{"compound": "cubic NbNiRhIn", "space_group": "F-43m", "method": "r2SCAN", "absorption of a small sphere in water (400 to 700 nm) [μm²/μm³]": 8.9, "absorption of a small sphere in water (700 to 1350 nm) [μm²/μm³]": 3.5}
{"compound": "monoclinic Ni6RhGe", "space_group": "C2/m", "method": "r2SCAN", "resistivity times mean free path along worst axis [×10⁻¹⁶ Ω m²]": 11.4, "spin polarisation of current [%]": 64}
{"compound": "ZrTa2Mn9", "space_group": "R-3m", "method": "r2SCAN", "energy of formation [eV/atom]": -0.02}
{"compound": "K2MoO2(PO4)", "space_group": "Fmm2", "method": "r2SCAN+U shifted to the HSE06 gap", "refractive index at 589 nm (along a)": 1.76, "refractive index at 589 nm (along b)": 2.04, "refractive index at 589 nm (along c)": 1.78}
{"compound": "orthorhombic Ba3BAsS7", "space_group": "Pnma", "method": "r2SCAN+rVV10", "theoretical band gap [eV]": 1.76}
{"compound": "Pb4I3Br5", "space_group": "P3m1", "method": "r2SCAN+rVV10", "distance to the next valence band [eV]": 0.06}
{"compound": "CaNi2O4", "space_group": "Pnma", "method": "r2SCAN+U", "states at the Fermi level per eV per atom of its element (Ca 3d)": 0.044, "states at the Fermi level per eV per atom of its element (Ni 3d)": 0.28, "states at the Fermi level per eV per atom of its element (O 2p)": 0.32}
{"compound": "triclinic GdSc3(BO3)4", "space_group": "P-1", "method": "r2SCAN", "hole mass (at 12° from [011]) [m_e]": 1.5, "hole mass (at 12° from the normal to the bc plane) [m_e]": 2.2, "hole mass (at 11° from [01−1]) [m_e]": 3.2}
{"compound": "rhombohedral Sc2Mg2Ag3", "space_group": "R-3m", "method": "r2SCAN", "nearest neighbours (Mg–Ag) [Å]": 2.69, "nearest neighbours (Sc–Ag) [Å]": 2.82}
{"compound": "CrTiO4", "space_group": "C2/m", "method": "r2SCAN+U", "mean spins with what they induce (Cr) [μB]": 2}
{"compound": "ilmenite-type NaNbO3", "space_group": "R-3", "method": "r2SCAN", "quadrupole coupling size (Nb) [MHz]": 38.7, "highest NQR line (Nb) [MHz]": 6.44, "field gradient Vzz (O) [×10²¹ V/m²]": -1.01, "field gradient's asymmetry (O)": 0.99, "quadrupole coupling size (O) [MHz]": 0.626, "highest NQR line (O) [MHz]": 0.166, "expt.": "NaNbO3 (Pmc21): quadrupole coupling = 20.3 MHz (for Nb, for ⁹³Nb, by nuclear magnetic resonance)"}
{"compound": "LaCuAgSi2", "space_group": "I-4m2", "method": "r2SCAN", "bulk modulus [GPa]": 105}